Simulation summary

When HfMn$_9$Zr$_2$ [No. 156] is calculated with r²SCAN, the maximum magnetic moment on an individual atom is 4.04 μB, the saturation magnetization is 0.00 T, the unsigned degree of spin polarisation at E$_F$ is 0.00 % and the FM stabilisation energy against the most favourable competing order is -192 meV per magnetic atom.
When Fe$_2$GdSi$_2$ [No. 139] is calculated with r²SCAN, the maximum magnetic moment on an individual atom is 7.08 μB, the saturation magnetization is 1.79 T, the unsigned degree of spin polarisation at E$_F$ is 22 % and the FM stabilisation energy against the most favourable competing order is 11 meV per magnetic atom.
When Ba$_3$IrO$_5$ [No. 123] is calculated with r²SCAN (remark: the magnetic order is undecided), the maximum magnetic moment on an individual atom is 0.39 μB, the saturation magnetization is 0.07 T, the unsigned degree of spin polarisation at E$_F$ is 36 % and the FM stabilisation energy against the most favourable competing order is 3 meV per magnetic atom.
When Mg2FeF6 [P42/mnm] is calculated with r2SCAN+U (remark: the magnetic order is undecided), the maximum magnetic moment on an individual atom is 3.48 μB, the saturation magnetization is 0.46 T and the FM stabilisation energy against the most favourable competing order is 0.0 meV per magnetic atom.
We ran r²SCAN on Co$_2$FeGe [No. 123] and found that its maximum magnetic moment on an individual atom is 3.12 μB, its saturation magnetization is 1.47 T, its unsigned degree of spin polarisation at E$_F$ is 34 % and its FM stabilisation energy against the most favourable competing order is 127 meV per magnetic atom. In the lab, Co2FeGe (Fm-3m) shows a saturation moment per atom of 1.525 μB (polycrystal, magnetometry).
We ran r²SCAN on B$_6$CrTi$_2$ [No. 191] (remark: the magnetic order is undecided) and found that its maximum magnetic moment on an individual atom is 2.04 μB, its saturation magnetization is 0.00 T, its unsigned degree of spin polarisation at E$_F$ is 0.00 % and its FM stabilisation energy against the most favourable competing order is -3 meV per magnetic atom.
We ran r²SCAN on BePu$_2$Si$_3$ [No. 69] and found that its maximum magnetic moment on an individual atom is 4.90 μB, its saturation magnetization is 0.00 T, its unsigned degree of spin polarisation at E$_F$ is 0.00 % and its FM stabilisation energy against the most favourable competing order is -50 meV per magnetic atom.
When FeSe$_3$Ta [No. 11] is calculated with r2SCAN+rVV10, the maximum magnetic moment on an individual atom is 2.71 μB, the saturation magnetization is 0.00 T, the unsigned degree of spin polarisation at E$_F$ is 0.00 % and the FM stabilisation energy against the most favourable competing order is -139 meV per magnetic atom.